* AlGaBeO$_4$ (Pnma, #62): r²SCAN shear modulus 134 GPa, Young's modulus 335 GPa
* W$_2$CsO$_6$ (110) surface (Fd$\bar{3}$m, #227): r²SCAN surface formation energy 0.69 J/m²
* LiBeAl3Si33C36 (Cm): r2SCANh formation energy from the elements -0.27 eV atom⁻¹
* VAgRb$_2$Se$_4$ (Fddd, #70): r2SCAN+rVV10 calculated electronic band gap 1.26 eV
* Nb$_8$Bi$_3$N$_6$ (P$\bar{3}$, #147): r²SCAN calculated electronic band gap 0.00 eV
* ScAg3Hg2 (P21/m), (101) surface: r²SCAN electron work function 4.30 eV
* V$_5$NbTl$_2$O$_{16}$ (P2$_1$/m, #11): r²SCAN formation energy from the elements -2.38 eV atom⁻¹
* SnPb$_4$Au$_2$Pt$_4$Zr$_4$Mg (211) surface (I$\bar{4}$, #82): r2SCAN+rVV10 (remark: may be polar) surface formation energy 1.45 J/m²
* Al$_4$Ba (I4/mmm, #139): r²SCAN transport spin polarisation P$_t$ (negative for minority spin) 0.00 %, minimum plasma energy ħω_p over all directions 2.25 eV, maximum directional plasma frequency ω$_p$,max 4.43 eV, ρλ product 26.6 10⁻¹⁶ Ω m², best-axis resistivity scaling figure of merit ρ$_0$ × λ 20.7 10⁻¹⁶ Ω m², resistivity–mean free path product along the least favorable axis 62.6 10⁻¹⁶ Ω m²
* orthorhombic YF3 (Pnma): r²SCAN formation energy from the elements -4.49 eV atom⁻¹ [lab value: formation enthalpy = -1770.8 kJ/mol]
* C49-titanium disilicide (151) surface: r²SCAN electron work function 4.37 eV [lab value: TiSi2 (Fddd): work function = 4 eV (approximate mid-value of reported values)]
* rock salt titanium carbide (100) surface: r²SCAN surface formation energy 1.78 J/m² [lab value: TiC (Fm-3m): mean surface energy = 1.19 J/m² (polycrystal)]
* FeGd$_2$SbO$_7$ (Imma, #74): r2SCAN+U calculated smallest direct band-gap energy E$_g$,dir 2.59 eV [lab value: FeGd2SbO7 (cubic pyrochlore, Fd-3m): band gap = 2.15 eV (powder, UV-visible absorption)]
* MgScO(BO3) (Pnma): HSE calculated smallest direct band-gap energy E$_g$,dir 6.43 eV
* Mo$_2$Nb$_3$Ge$_3$C (P6$_3$/mcm, #193): r²SCAN crystal density 8.80 g/cm3, ΔE vs. competing phases -4 meV per atom, atomisation energy per atom 5.98 eV atom⁻¹, D(E$_F$) 0.58 per eV per atom
* Ga$_2$MgGeN$_4$ (P$\bar{4}$2m, #111): DD-RSH-CAM with spin-orbit coupling calculated electronic band gap 3.59 eV
* HfZnCu$_2$S$_4$ (001) surface (I$\bar{4}$2m, #121): the study of adsorption in HSE06+D4 (starting from r2SCAN's structures) H adsorption energy (HSE06+D4) 1.29 eV
* strontium peroxide (I4/mmm, #139), ion: Cu, by: interstitial, directions: 1: HSE06 (on a learned potential's structures, which DFT didn't relax again where its forces were small, with any size correction from that potential's own relaxations, and in MS2's lattice) (remark: here with no correction for the supercell's size) HSE06 diffusion barrier for interstitial copper along the most favourable path 0.06 eV
* potassium triniobate (010) surface (Cmcm, #63), slab: large: the study of adsorption in HSE06 (starting from r2SCAN's structures) adsorption energy E$_{ads}$ of OH calculated with the HSE06 hybrid functional 2.53 eV
* BiSnPt$_6$ (Cmcm, #63): GGA-PBEsol formation energy from the elements -0.20 eV atom⁻¹
* SmPaO4 (I41/amd): r²SCAN (remark: 4f moments left out) magnetization M 0.00 μ_B/atom
* CuRb$_2$Sb (Cmcm, #63): HSE06 with spin-orbit coupling E$_g$,dir − E$_g$ (HSE06+SOC) 0.05 eV, HSE06 band gap reduction due to spin-orbit coupling 0.01 eV
* B$_2$TeO$_6$ (R$\bar{3}$, #148): r²SCAN crystal density 3.89 g/cm3, atomisation energy per atom 5.31 eV atom⁻¹
* BiAlB$_2$O$_6$ (R$\bar{3}$c, #167): r²SCAN calculated band gap volume deformation potential -5.22 eV, dE_g/dP 31.5 meV per GPa, calculated hydrostatic deformation potential of the lowest direct gap (dE_g^dir/dlnV) -5.25 eV
* zinc orthoborate (R3c, #161): r²SCAN formation energy from the elements -2.07 eV atom⁻¹
* tetragonal lanthanum niobate: r2SCAN, of the electrons alone, at long wavelengths optical anisotropy Δn 0.049, optical refractive index 2.081 [lab value: LaNbO4 (fergusonite, C2/c): refractive index = 2.094 (single crystal, middle principal value)]
* Ru$_4$Sc$_5$Ba (P4/nmm, #129): r²SCAN crystal density 5.44 g/cm3, ΔE vs. competing phases 48 meV per atom, atomisation energy per atom 5.20 eV atom⁻¹, D(E$_F$) 0.74 per eV per atom
* ordered Rb$_{1.5}$Na$_{0.5}$Mg$_3$SnO$_6$ (C2/m, #12): r²SCAN average volume per atom 12.1 A^3/atom
* BaRh2B2 (Fddd), (111) surface, sites: 1: RPA, on RPBE's structures adsorption energy ΔE$_{ads}$ of H at the random-phase approximation (RPA) level -0.65 eV, adsorption energy ΔE$_{ads}$ of N at the random-phase approximation (RPA) level -1.14 eV, RPA adsorption energy difference ΔE_H* − ΔE_N* 0.48 eV
* Tl$_2$Ge$_2$O$_7$ (C2/m, #12): HSE calculated electronic band gap 1.95 eV
* Sn$_3$Cu$_4$Ni$_7$Sb$_5$ (Amm2, #38): r²SCAN shear modulus 45 GPa, Young's modulus 119 GPa
* CaSi2S5 (C2/m): r²SCAN formation energy from the elements -1.11 eV atom⁻¹